DFT results

compound, space group, case, functional, remark, result, experiment
RbCrTe2O8, P-3, -, LC-ωPBE, -, highest spin magnetic moment among all atomic sites 2.829 μB, -
Rb4MoS4, P-43m, +3.6% shear strain between [110] and [001], HSE06@PBE, -, highest spin magnetic moment among all atomic sites 1.348 μB, -
AuNi2IO6, R3, -, DFT-PBEsol, "doubtful: the cells may be in different spin or electronic states, so their differences needn't come from the stated change", highest spin magnetic moment among all atomic sites 1.326 μB, -
Rb3MnO4, I-42m, under 0.5 GPa, mBEEF, -, highest spin magnetic moment among all atomic sites 1.683 μB, -
CuPbMg2O4, Pmm2, -, DFT-HSE06, -, highest spin magnetic moment among all atomic sites 0.696 μB, -
NiBiF5, C2/c, magnetic ordering: 90° spiral, DFT-HSE06, -, highest spin magnetic moment among all atomic sites 1.794 μB; ΔE with respect to the FM-start solution -5.562 meV per Ni atom, -
MgMnO2, P2_1/m, sheared by +0.75% between the [100] and [010] axes, DFT-PBEsol, -, highest spin magnetic moment among all atomic sites 4.309 μB; elastic strain energy 0.126 meV per atom; σ_shear 0.539 GPa, -
NaCoRhF6, P312, on the lattice of AgCoRhF6, DFT-r2SCAN, -, highest spin magnetic moment among all atomic sites 2.762 μB; median optical transition energy 7.948 eV, -
MnS, I-4m2, -, DFT-HSE06, -, highest spin magnetic moment among all atomic sites 4.444 μB, "MnS (α, Fm-3m): ordered moment = 5 μB (for Mn, 4.2 K)"
K2SrMnV2O8, P-3m1, -, DFT-r2SCAN, -, highest spin magnetic moment among all atomic sites 4.459 μB, -
BaMnO3, P-3m1, -, DFT-PBEsol, not the ground state, highest spin magnetic moment among all atomic sites 2.588 μB, "BaMnO3 (hexagonal, P63/mmc): ordered moment = 3 μB (for Mn, 1.8 K)"
Au2Co2TeO6, C2/m, -, MS2, -, highest spin magnetic moment among all atomic sites 2.671 μB, -
BeMnO2, I-42d, -, RS-DDH, not the ground state, highest spin magnetic moment among all atomic sites 4.514 μB, -
Na2HgMnCl6, R3, magnetic moments reversed on every other (10-10) plane, v2-sregTM, -, highest spin magnetic moment among all atomic sites 4.431 μB, -
La2NiTiO6, R-3, -, DFT-PBEsol, not the ground state, highest spin magnetic moment among all atomic sites 1.532 μB, "La2NiTiO6 (P21/c): ordered moment = 2.05 μB (for Ni, 1.5 K, neutron powder diffraction)"
ZnMn2CrO6, R3, +0.75% (0001) biaxial strain, DFT-r2SCAN, -, highest spin magnetic moment among all atomic sites 3.410 μB; elastic strain energy 1.086 meV per atom; mean in-plane stress σ∥ (positive = tensile) 2.671 GPa, -
ludlamite H8Fe3P2O12, -, -, DFT-HSE06, -, highest spin magnetic moment among all atomic sites 3.607 μB, "ordered moment = 4.6 μB (for Fe, neutron diffraction)"
LaMnSbO6, P312, -2% biaxial strain in the (0001) plane, mBEEF, -, highest spin magnetic moment among all atomic sites 2.776 μB, -
O, P4_12_12, -, rVV10, -, highest spin magnetic moment among all atomic sites 0.646 μB; ΔE relative to C2/m 5.12 meV per atom, -
FeGaO3, P6_3/mmc, "two-up, two-down spin sequence", LDA+U, -, highest spin magnetic moment among all atomic sites 4.285 μB; total energy with respect to the ferromagnetically initialised state -0.964 meV per Fe atom, "FeGaO3 (Pc2_1n, Pna21): ordered moment = 3.9 μB (for Fe, Fe1 site)"
FrMnSb, P4/nmm, -, DFT (LDA), -, highest spin magnetic moment among all atomic sites 3.653 μB, -
HoSb2O4I, P4/mmm, -, DFT-HSE06, -, highest spin magnetic moment among all atomic sites 3.930 μB, -
V2Mo2SeTe7, P3m1, lattice fixed to that of W2Mo2SeTe7, DFT-HSE06, -, highest spin magnetic moment among all atomic sites 1.414 μB, -
Ba6Ni5O15, R32, -, TASK, -, highest spin magnetic moment among all atomic sites 1.648 μB, -